With PBEsol+D3, we obtain for monoclinic SiGeS4 (space group C2, monoclinic) (remark: doubtful: it includes the strain energy of another functional's geometry) an E_f of -0.6 eV atom⁻¹. With HSE, we obtain for X2 phase Y2SiO5 a calculated lowest direct bandgap of 6.516 eV. In experiments on it, the optical gap is 6.69 eV (8 K).